{"formula": "iron monoxide", "sg": "P4/nmm", "xc": "PBE", "magnetic moment [μB per atom]": 0.00}
{"formula": "Rb2NiVF6", "sg": "Fm-3m", "xc": "r2SCAN", "formation energy [eV per atom]": -2.85}
{"formula": "NaMo2O4", "sg": "P2/m", "case": "element: Li", "xc": "r2SCAN+U", "mean binding energy of Li in the voids [eV per atom]": 2.62, "mean voltage on filling with Li [V]": 2.62, "swelling on filling with Li [%]": -6.2, "Li atoms taken up per formula unit": 1, "energy above rivals once filled with Li [meV per atom]": 15}
{"formula": "KNbWO6", "sg": "P4_1", "xc": "r2SCAN", "formation energy [eV per atom]": -2.59}
{"formula": "Eu2GaAl3", "sg": "R-3m", "xc": "r2SCAN", "shear modulus [GPa]": 46, "Young's modulus [GPa]": 110}
{"formula": "FeSbAs", "sg": "Pmn2_1", "case": "NM calculation", "xc": "r2SCAN", "theoretical least direct gap [eV]": 0.53}
{"formula": "BiHgScS4", "sg": "C2/m", "xc": "r2SCAN", "volume [Å³ per atom]": 23.5}
{"formula": "orthorhombic germanium(II) sulfide", "xc": "r2SCAN+rVV10", "volume [Å³ per atom]": 21.1, "experiment": "volume = 20.54 Å³/atom (diffraction)"}
{"formula": "caesium manganese chloride", "sg": "P6_3/mmc", "xc": "r2SCAN+U+rVV10", "theoretical band gap [eV]": 4.46}
{"formula": "Mn2FeSb2", "sg": "Pnma", "xc": "r2SCAN", "largest atomic moment [μB]": 3.72, "magnetisation [T]": 0.00, "size of the spin polarisation at Fermi level [%]": 0.0, "lead of parallel spins over the best other order [meV per magnetic atom]": -45}
{"formula": "SrCa2WO6", "sg": "R3", "case": "compare: mixture", "xc": "LDA", "theoretical band gap in LDA [eV]": 3.28}
{"formula": "rubidium tetrabromopalladate(II)", "sg": "P4/mmm", "xc": "HSE06", "theoretical band gap [eV]": 2.67}
{"formula": "TlWSe2Cl", "sg": "Pca2_1", "xc": "r2SCAN", "density [g/cm³]": 7.52, "energy above competing phases [meV/atom]": 17, "cohesive energy [eV/atom]": 4.10}
{"formula": "Li6UN4", "sg": "P-42m", "case": "NM calculation", "xc": "PBE", "volume [Å³ per atom]": 11.4}
{"formula": "bismuth vanadium tetraoxide", "sg": "Cc", "xc": "PBE", "magnetic moment [μB per atom]": 0.00}
{"formula": "Na2Pb2Si2O9", "sg": "Cmcm", "xc": "r2SCAN", "volume [Å³ per atom]": 13.8}
{"formula": "CsAs3O4Cl2", "sg": "P1", "xc": "r2SCANh", "theoretical band gap [eV]": 4.16}
{"formula": "Li3Fe2PdF12", "sg": "P2_1/c", "xc": "r2SCAN+U", "formation energy [eV per atom]": -2.57}
{"formula": "Zr2NiRh5B", "sg": "I4mm", "xc": "r2SCAN", "largest atomic moment [μB]": 0.29, "magnetisation [T]": 0.05, "size of the spin polarisation at Fermi level [%]": 30, "lead of parallel spins over the best other order [meV per magnetic atom]": 5}
{"formula": "KCuZnTe2", "sg": "Cccm", "xc": "r2SCAN", "density [g/cm³]": 5.10, "cohesive energy [eV/atom]": 2.79, "experiment": "KCuZnTe2 (tetragonal, I4/mmm): density = 5.172 g/cm³ (calculated from X-ray cell)"}
{"formula": "LiBaFeSe3", "sg": "C2/m", "xc": "r2SCAN+rVV10", "volume [Å³ per atom]": 25.1}
{"formula": "Ti4Be4Al", "sg": "Immm", "xc": "r2SCAN", "magnetic moment [μB per atom]": 0.15}
{"formula": "Zr3Sn", "sg": "Pm-3m", "xc": "r2SCAN", "volume [Å³ per atom]": 22.3, "experiment": "Zr3Sn (Pm-3n): volume = 22.31 Å³/atom (diffraction)"}
{"formula": "Pd2Se3S", "sg": "P2_1", "case": "start: HSE06", "xc": "G₀W₀@HSE06", "least direct gap by G0W0 from HSE06 [eV]": 1.47, "excess of the least direct gap over the band gap by G0W0 from HSE06 [eV]": 0.63}